First-principles data

| compound | space group | case | functional | result | measured |
|---|---|---|---|---|---|
| Ge9Sn | I-4 | +0.8% biaxial strain in the (001) plane | DFT (r2SCAN) | a-axis lattice constant 9.184 angstrom; c-axis length 5.734 angstrom; calculated density 5.304 g/cm^3; mean nearest-neighbor separation 2.486 angstrom; shortest center-to-vertex distance in the Ge coordination polyhedron 2.468 angstrom; maximum first-shell bond length around germanium 2.632 angstrom | - |
| LaOs4As12 | Im-3 | -0.8% uniaxial strain along [111] | DFT (r2SCAN) | a-axis lattice constant 8.568 angstrom; calculated density 9.500 g/cm^3; mean nearest-neighbor separation 2.503 angstrom; shortest center-to-vertex distance in the Os coordination polyhedron 2.455 angstrom; maximum first-shell bond length around osmium 2.461 angstrom; mean transverse normal strain 0.212 % | unstrained LaOs4As12 (Im-3): a = 8.544 Å |
| MgLa2BaS5 | #140 | uniaxial [110] strain of -1% | DFT (r2SCAN) | a-axis lattice constant 7.990 angstrom; c-axis length 14.00 angstrom; calculated density 4.457 g/cm^3; mean nearest-neighbor separation 2.649 angstrom; shortest center-to-vertex distance in the Ba coordination polyhedron 3.425 angstrom; maximum first-shell bond length around barium 3.500 angstrom | - |
| Ga5Al3P8 | Amm2 | -3% uniaxial strain along [001] | hybrid DFT (HSE06) | a-axis lattice constant 3.901 angstrom; b-axis length 15.61 angstrom; c-axis length 10.60 angstrom; calculated density 3.485 g/cm^3; mean nearest-neighbor separation 2.357 angstrom; shortest center-to-vertex distance in the Ga coordination polyhedron 2.358 angstrom | - |
| MnN2Se2 | #164 | (0001) plane strained biaxially by -3% | r²SCAN+rVV10 | a-axis lattice constant 3.426 angstrom; c-axis length 10.04 angstrom; calculated density 3.920 g/cm^3; mean nearest-neighbor separation 1.917 angstrom; shortest center-to-vertex distance in the N coordination polyhedron 1.108 angstrom; maximum first-shell bond length around nitrogen 1.108 angstrom | - |
| CrTi4CN4 | #107 | - | DFT-PBEsol | a-axis lattice constant 2.973 angstrom; c-axis length 20.99 angstrom; calculated density 5.578 g/cm^3; mean nearest-neighbor separation 2.065 angstrom | - |
| CdZnSnSe4 | I-4 | - | hybrid DFT (HSE06) | a-axis lattice constant 5.853 angstrom; c-axis length 11.33 angstrom; calculated density 5.239 g/cm^3; mean nearest-neighbor separation 2.518 angstrom | - |
| HfZnMgO4 | #8 | - | DFT (r2SCAN) | a-axis lattice constant 11.18 angstrom; b-axis length 3.262 angstrom; c-axis length 5.115 angstrom; calculated density 6.164 g/cm^3; mean nearest-neighbor separation 1.953 angstrom; β (conventional cell) 106.5 ° | - |
| B2 CaTe | - | under 1 GPa | hybrid DFT (HSE06) | a-axis lattice constant 3.887 angstrom; calculated density 4.739 g/cm^3; mean nearest-neighbor separation 3.367 angstrom; shortest center-to-vertex distance in the Te coordination polyhedron 3.367 angstrom; maximum first-shell bond length around tellurium 3.367 angstrom; ΔV/V_0 -2.220 % | CaTe (B1, Fm-3m) at ambient pressure: density = 4.33 g/cm³ |
| CCl3F3Si | C2/m | at 1.5 GPa | HSE06+D3 | a-axis lattice constant 11.44 angstrom; b-axis length 8.931 angstrom; c-axis length 5.967 angstrom; calculated density 2.219 g/cm^3; mean nearest-neighbor separation 1.664 angstrom; shortest center-to-vertex distance in the Cl coordination polyhedron 2.000 angstrom | CCl3F3Si (C2/m): a = 11.644, b = 9.383, c = 6.227 Å (single crystal, single-crystal X-ray diffraction, on the paper's own axes) |
| Ni8LaCaSr2 | #160 | under 12 GPa | DFT (r2SCAN) | a-axis lattice constant 4.975 angstrom; c-axis length 24.41 angstrom; calculated density 7.843 g/cm^3; mean nearest-neighbor separation 2.613 angstrom; shortest center-to-vertex distance in the Ca coordination polyhedron 2.892 angstrom; maximum first-shell bond length around calcium 3.023 angstrom | - |
| Ge4SiC5 | Cm | - | DFT (r2SCAN) | a-axis lattice constant 17.02 angstrom; b-axis length 3.147 angstrom; c-axis length 4.586 angstrom; calculated density 5.316 g/cm^3; mean nearest-neighbor separation 1.844 angstrom; β (conventional cell) 105.6 ° | - |
| Ti7C2N5 | #12 | under 4 GPa | DFT (r2SCAN) | a-axis lattice constant 9.955 angstrom; b-axis length 3.003 angstrom; c-axis length 9.012 angstrom; calculated density 5.318 g/cm^3; mean nearest-neighbor separation 2.107 angstrom; shortest center-to-vertex distance in the N coordination polyhedron 2.102 angstrom | - |
| KAg2MnO3 | Pnma | - | PBE+U | a-axis lattice constant 6.733 angstrom; b-axis length 6.520 angstrom; c-axis length 10.13 angstrom | - |
| Bi2CaSr2 | #36 | (001) plane strained biaxially by +3% | DFT-PBEsol | a-axis lattice constant 5.276 angstrom; b-axis length 19.55 angstrom; c-axis length 7.178 angstrom; calculated density 5.682 g/cm^3; mean nearest-neighbor separation 3.285 angstrom; shortest center-to-vertex distance in the Bi coordination polyhedron 3.072 angstrom | - |
| V4Cu3KO12 | #148 | - | PBE+U | a-axis lattice constant 10.46 angstrom; c-axis length 6.433 angstrom | - |
| In2AuNi3 | #191 | (0001) plane strained biaxially by -2.4% | DFT (r2SCAN) | a-axis lattice constant 5.018 angstrom; c-axis length 4.435 angstrom; calculated density 10.35 g/cm^3; mean nearest-neighbor separation 2.556 angstrom; shortest center-to-vertex distance in the Au coordination polyhedron 2.509 angstrom; maximum first-shell bond length around gold 2.509 angstrom | - |
| AsS | #15 | - | r²SCAN+D3(BJ) | a-axis lattice constant 9.941 angstrom; b-axis length 9.240 angstrom; c-axis length 8.910 angstrom; calculated density 3.562 g/cm^3; mean nearest-neighbor separation 2.233 angstrom; β (conventional cell) 102.8 ° | a = 9.958, b = 9.311, c = 8.867 Å (single crystal, single-crystal X-ray diffraction, on the paper's own axes); AsS (realgar, P21/c): density = 3.56 g/cm³ (specific gravity) |
| Ni5PtFe2 | #65 | (001) plane strained biaxially by +1.5% | DFT-PBEsol | a-axis lattice constant 7.247 angstrom; b-axis length 7.249 angstrom; c-axis length 3.480 angstrom; calculated density 10.90 g/cm^3; mean nearest-neighbor separation 2.481 angstrom; shortest center-to-vertex distance in the Ni coordination polyhedron 2.451 angstrom | - |
| C22H10Cl4N2 | #2 | under 4 GPa | r²SCAN+D3(BJ) | a-axis lattice constant 6.635 angstrom; b-axis length 8.152 angstrom; c-axis length 8.332 angstrom; calculated density 1.915 g/cm^3; mean nearest-neighbor separation 1.234 angstrom; shortest center-to-vertex distance in the H coordination polyhedron 1.079 angstrom | - |
| PdS2 | #58 | (100) plane strained biaxially by +2.4% | DFT (r2SCAN) | a-axis lattice constant 4.690 angstrom; b-axis length 5.900 angstrom; c-axis length 3.931 angstrom; calculated density 5.208 g/cm^3; mean nearest-neighbor separation 2.178 angstrom; shortest center-to-vertex distance in the S coordination polyhedron 2.023 angstrom | PdS2 (phase not stated): density = 4.92 g/cm³ (phase prepared at 63 kbar, 1450 C, pycnometry) |
| Sc6TeSSe | #8 | - | DFT-PBEsol | a-axis lattice constant 11.29 angstrom; b-axis length 3.676 angstrom; c-axis length 8.899 angstrom; calculated density 4.577 g/cm^3; mean nearest-neighbor separation 2.664 angstrom; β (conventional cell) 92.63 ° | - |
| ordered Cd0.5Zn0.5Te | #33 | uniaxial [001] strain of -2.4% | DFT (r2SCAN) | a-axis lattice constant 7.768 angstrom; b-axis length 9.014 angstrom; c-axis length 7.168 angstrom; calculated density 5.731 g/cm^3; mean nearest-neighbor separation 2.680 angstrom; shortest center-to-vertex distance in the Cd coordination polyhedron 2.819 angstrom | - |
| Zn5ZrSc4 | #123 | - | DFT (r2SCAN) | a-axis lattice constant 3.319 angstrom; c-axis length 16.74 angstrom; calculated density 5.387 g/cm^3; mean nearest-neighbor separation 2.875 angstrom | - |
| SnPTe3 | #11 | - | DFT (r2SCAN) | a-axis lattice constant 7.630 angstrom; b-axis length 4.023 angstrom; c-axis length 10.51 angstrom; calculated density 5.668 g/cm^3; mean nearest-neighbor separation 2.761 angstrom | SnPTe3 (phase not stated): density = 6.18 g/cm³ |
| ZrTe5 | Cmcm | - | r²SCAN+D3(BJ) | a-axis lattice constant 4.016 angstrom; b-axis length 14.74 angstrom; c-axis length 13.68 angstrom; calculated density 5.981 g/cm^3; mean nearest-neighbor separation 2.885 angstrom; shortest center-to-vertex distance in the Te coordination polyhedron 2.757 angstrom | a = 3.98, b = 14.5, c = 13.72 Å (orthorhombic Cmcm, earlier experimental structure determination, on the paper's own axes), density = 6.079 g/cm³ (298 K, pycnometry) |
| VNa2S2F | #12 | under 16 GPa | DFT-PBEsol | a-axis lattice constant 5.432 angstrom; b-axis length 3.135 angstrom; c-axis length 8.974 angstrom; calculated density 3.913 g/cm^3; mean nearest-neighbor separation 2.240 angstrom; shortest center-to-vertex distance in the F coordination polyhedron 2.178 angstrom | - |
| BiZnPd5 | #123 | - | DFT (r2SCAN) | a-axis lattice constant 3.947 angstrom; c-axis length 7.696 angstrom; calculated density 11.17 g/cm^3; mean nearest-neighbor separation 2.742 angstrom; shortest center-to-vertex distance in the Zn coordination polyhedron 2.736 angstrom; maximum first-shell bond length around zinc 2.791 angstrom | - |
| Ga3In3P2As4 | #156 | - | DFT (r2SCAN) | a-axis lattice constant 4.102 angstrom; c-axis length 20.33 angstrom; calculated density 5.129 g/cm^3; mean nearest-neighbor separation 2.480 angstrom; shortest center-to-vertex distance in the Ga coordination polyhedron 2.369 angstrom; maximum first-shell bond length around gallium 2.499 angstrom | - |
| ordered Ga0.25Al0.75P | #25 | (100) plane strained biaxially by +1.5% | DFT-PBEsol | a-axis lattice constant 3.832 angstrom; b-axis length 7.847 angstrom; c-axis length 5.537 angstrom; calculated density 2.738 g/cm^3; mean nearest-neighbor separation 2.374 angstrom; shortest center-to-vertex distance in the Ga coordination polyhedron 2.370 angstrom | - |
| Cr2O3 | #71 | ferromagnetic alignment | DFT-PBEsol | a-axis lattice constant 2.893 angstrom; b-axis length 3.872 angstrom; c-axis length 9.073 angstrom; calculated density 4.966 g/cm^3; mean nearest-neighbor separation 1.968 angstrom | Cr2O3 (hexagonal, R-3c): density = 5.2 g/cm³ (listed as specific gravity) |
| PbCoRuO6 | #149 | - | DFT (r2SCAN) | a-axis lattice constant 5.046 angstrom; c-axis length 4.896 angstrom; calculated density 7.125 g/cm^3; mean nearest-neighbor separation 1.927 angstrom | - |